DFT results

formula  symmetry  system  functional  computed band gap [eV]  observed
hexagonal tin dioxide (SnO2)  P63/mmc  -  HSE06@PBE  3.44  SnO2 (rutile, P42/mnm): band gap 3.8 eV (powder, UV-vis-NIR diffuse reflectance)
monoclinic ordered Ge0.5Si0.5O2  C2  +1.6% biaxial strain parallel to (001), zero out-of-plane strain  GLLB-SC  7.89  -
tetragonal lutetium tantalate (LuTaO4)  I-4m2  constrained to the ScTaO4 lattice  PBE  2.42  -
rhombohedral ordered PbSe0.5Te0.5  R-3m  constrained to the Sn2SeTe lattice  r²SCAN+rVV10  0.56  unstrained PbSe0.5Te0.5 (alloy, Fm-3m): band gap 0.3 eV (300 K, optical gap)
cubic PtCu2  Fm-3m  constrained to the PtAl2 lattice  SCAN  0.00  -
monoclinic ordered Ge0.25Si0.75O2  P2/m  (010) biaxial strain, ε = -2%  HSE03  6.00  -
monoclinic ordered In0.5Ga1.5O3  Cm  -  HSE06@PBE  3.60  In0.5Ga1.5O3 (alloy): band gap 4.55 eV (film)
trigonal ordered InSe0.25S0.75  P3m1  -  GW (G0W0 from PBE)  1.29  -
triclinic Ca4HfN4  P-1  +2% biaxial strain parallel to (100), zero out-of-plane strain  PBE0@PBE  2.77  -
hexagonal NbMoN2  P-6m2  constrained to the HfMoN2 lattice  PBE  0.00  -
Li4SrS2Br2  P4/mmm  -  HSE06@PBE  3.83  -
rhombohedral rhenium ditelluride (ReTe2)  R3m  -  LAK  0.00  -
trigonal Ti2VS4Se2  P3m1  (0001) biaxial strain, ε = -3%  r2SCAN  0.00  -
CdI2-type hafnium diselenide  -  at 1 GPa  B3LYP  1.57  HfSe2 (P-3m1) at ambient pressure: band gap 1.24 eV (300 K, transmittance and thermoreflectance)
orthorhombic ordered Sn0.5Si0.5O2  Cmmm  (001) biaxial strain, ε = -1%  WC  2.28  -
Na2PtH6  Fm-3m  +1% biaxial strain in the (001) plane  HSE06@PBE  4.40  -